Simulation summary

formula, symmetry, case, functional, remark, result, experiment
RbKGeF6, No. 156, "(11-20) surface plane, film thickness 5.9 Å", HSE06@PBE, -, electron affinity χ 1.71 eV, -
wurtzite cadmium(II) sulfide, No. 186, -, HSE06@PBE, -, theoretical widest gap in the density of states around EF 2.129 eV; theoretical energy separation between the highest filled and lowest empty states 2.129 eV, band gap 2.4 eV (greenockite)
tantalum(V) oxide (Ta2O5), No. 12, "phosphorus substituting for oxygen (P_O) (site 1 of 3), dopant: P, 5%", revPBE, doubtful: it relaxed to a cell whose proportions differ from the given one's by over 8%, net spin magnetization integrated over the cell 1 μ_B; maximum atom-resolved spin moment 0.737 μ_B, -
NbMoSi4, No. 65, "(100) surface plane, film thickness 9.2 Å", GGA-PBEsol, -, density of states within about 0.2 eV of the Fermi energy 0.613 states/eV per atom, -
Ga2NAs, P3m1, -, r²SCAN, -, density of states within about 0.2 eV of the Fermi energy 0.121 states/eV per atom, -
rutile-type silicon dioxide, -, -, GGA-PBE, -, V/N 8.0 Å^3/atom, volume 7.75 Å³/atom (diffraction)
NaSnS2, No. 166, "(11-20) surface plane, film thickness 5.8 Å", GGA-PBE, -, density of states within about 0.2 eV of the Fermi energy 0.323 states/eV per atom, -
HfC, I4/mmm, "N substituting for C, under +1% of biaxial strain in the (001) plane, 6.25% N", GGA-PBEsol, -, cell parameter a 3.289 Å; lattice constant c 4.579 Å; average nearest-neighbor distance at the 6-coordinate dopant site 2.318 Å; ΔV/V (per-atom volumes) -0.169 %, -